Q: What does r²SCAN give for the (0 0 1) face of Sn$_{2}$Zr$_{2}$Y$_{3}$Sb (Cmcm, orthorhombic)?
A: The work function is 3.08 eV.

Task: estimate the GGA-PBEsol result for In$_{4}$Zr$_{5}$ (I4/mmm, tetragonal).
Answer: shear modulus μ 35 GPa and E 93 GPa

Task: estimate the r²SCAN result for the (1 0 1) face of Hf$_{9}$Ca$_{2}$P$_{12}$ (C2/m, monoclinic).
Answer: work function 4.02 eV

Q: What does r²SCAN give for Ti2Si (P63/mmc)?
A: The formation enthalpy is -0.66 eV atom⁻¹.

Q: What does r²SCAN give for Sr2Ag(BO3)2 (C2/m)?
A: The volume is 12.6 Å³ per atom.

Task: estimate the r2SCAN+rVV10 result for Sn2Te5 (R-3m).
Answer: bulk elastic modulus 50 GPa

Task: estimate the r²SCAN result for the (11-23) face of SnHfPb$_{2}$O$_{6}$ (R3, rhombohedral) (remark: perhaps lowered by a distortion).
Answer: surface energy σ 1.25 J/m²

Task: estimate the r2SCAN+rVV10 result for Ir4Si3As2Te3 (P-1).
Answer: shear modulus μ 104 GPa and E 255 GPa

Q: What does r2SCAN+rVV10 give for the (0 1 0) face of GaMg$_{2}$NaTe$_{4}$ (Pc, monoclinic)?
A: The IP is 5.37 eV.

Q: What does r²SCAN give for Na$_{3}$LuY$_{2}$P$_{6}$S$_{18}$ (P2$_{1}$, monoclinic)?
A: The electronic dielectric permittivity ε$_{el}$ (r2SCAN meta-GGA) is 5.34.

Task: estimate the r2SCAN+rVV10 result for calcium strontium orthosilicate (P2$_{1}$/c, monoclinic).
Answer: volume 12.8 Å³ per atom
In the lab, SrCaSiO4 (Pna21) shows a volume of 13.21 Å³/atom (diffraction).

Q: What does r2SCAN+rVV10 give for BiNaTeS (P2$_{1}$/m, monoclinic)?
A: The bulk elastic modulus is 39 GPa.

Task: estimate the HSE result for aluminium phosphate-31 (R-3, rhombohedral).
Answer: calculated smallest valence-to-conduction band separation at the same k-point 7.51 eV, ρ 1.87 g/cm3 and energy relative to the most stable decomposition products 10 meV atom⁻¹
As measured, AlPO4 (berlinite, hexagonal, P3121) has a density of 2.618 g/cm³ (X-ray).

Q: What does r2SCAN+rVV10 give for AlPdTe$_{2}$ (I-42d, tetragonal)?
A: The magnetization M is 0.00 μB/atom.

Q: What does r2SCAN, averaged at 300 K, over all directions give for NiAs-type BaO (P63/mmc)?
A: The mean hole effective mass m$_{h}$* is 1.22 m_0.

Task: estimate the a learned potential, on a structure that the potential relaxed and DFT didn't result for LaCd7Zn24NTe31 (R3m).
Answer: volume after relaxation with a machine-learning interatomic potential instead of DFT 29.10 Å³ per atom, ΔE$_{f}$ with both energy and relaxation from an ML potential instead of DFT -0.573 eV atom⁻¹ and ΔE$_{MLIP}$ vs. competing phases (MLIP-relaxed, not DFT-relaxed) 37 meV atom⁻¹